When NiAg₂Cu₂Ir₂ (#1) (P1 order with 68% unlike pairs) is calculated with r2SCAN, the atomic volume is 14 Å³/atom.
We ran PBEsol on GdAu₆Si₂ (#123) and found that its atomic volume is 18 Å³/atom.
When Ga8TeSe4S3 (P3m1) (-1.6% biaxial strain in the (0001) plane) is calculated with GW (G0W0 from r2SCAN), the computed VBM–CBM gap is 1.2 eV.
When cesium tetrafluoroantimonate(III) (CsSbF₄) (#5) is calculated with LDA (remark: doubtful: it relaxed to a cell whose proportions differ from the given one's by over 8%), the atomic volume is 19 Å³/atom. As measured, CsSbF4 (Pbam) has a volume of 20.03 Å³/atom (diffraction).
When MgYPd (#189) is calculated with LDA (VWN), the DOS within ~0.2 eV of EF is 0.794 states/eV per atom.
We ran PBEsol on CsScTe2 (P63/mmc) (on the lattice of RbScTe2) and found that its bulk modulus is 41 GPa.
We ran PBEsol on Cd₅Hg₃S₈ (#156) (P3m1 order with 38% unlike pairs) and found that its atomic volume is 25 Å³/atom.
We ran LDA on TeAsI (#11) (+1.2% biaxial strain in the (100) plane) and found that its conduction-band effective mass is 0.22 m_e.
When PtPd₃Ni₄ (#139) (-1.5% biaxial strain in the (001) plane) is calculated with SevenNet-l3i5 (machine-learned potential), the atomic volume is 13 Å³/atom.
When MgCd3Te4 (P-4m2) (on the lattice of MgZn3Te4) is calculated with r2SCANh, the computed VBM–CBM gap is 2.7 eV.
We ran optB88-vdW+SOC on CoNi₃S₄ (#215) and found that its net magnetic moment μ is 0.2 μ_B/atom.
When Al₂BP₂As (#119) is calculated with PBEsol, the Debye temperature derived from elastic moduli is 524.1 K.